DFT results

At the r²SCAN+U level, orthorhombic Cu2 Lu2 O5 (Pna21) shows a mean atomic volume of 12.5 Å3/atom. In experiments on Cu2 Lu2 O5 (Pna21), the volume is 12.50 Å³/atom (diffraction).
According to r2SCAN, HfZr5N6 (C2/m) has a mean atomic volume of 12.0 Å3/atom.
According to r²SCAN+rVV10, tetragonal Ga1 In1 Li2 Te4 (I-4) has a mean atomic volume of 31.1 Å3/atom.
According to B3LYP, monoclinic O8 Sn1 Ti3 (C2/m) has a mean atomic volume of 13.4 Å3/atom.